DFT results

r2SCAN meta-GGA run on TaPd2 (Immm), -1.5% uniaxial strain along [001] finished: a-axis lattice constant = 2.872 Å, b = 3.880 Å, unit-cell parameter c = 8.316 Å, ρ = 14.11 g cm⁻³, mean distance to the closest neighbouring atom = 2.766 Å, shortest Ta nearest-neighbour distance = 2.778 Å; vs expt.: TaPd2 (Immm): a = 2.896, b = 3.79, c = 8.397 Å (diffraction, on the paper's own axes)
DFT (PBEsol) run on Y2HfGa5 (No. 107) finished: average volume per atom = 19 A^3/atom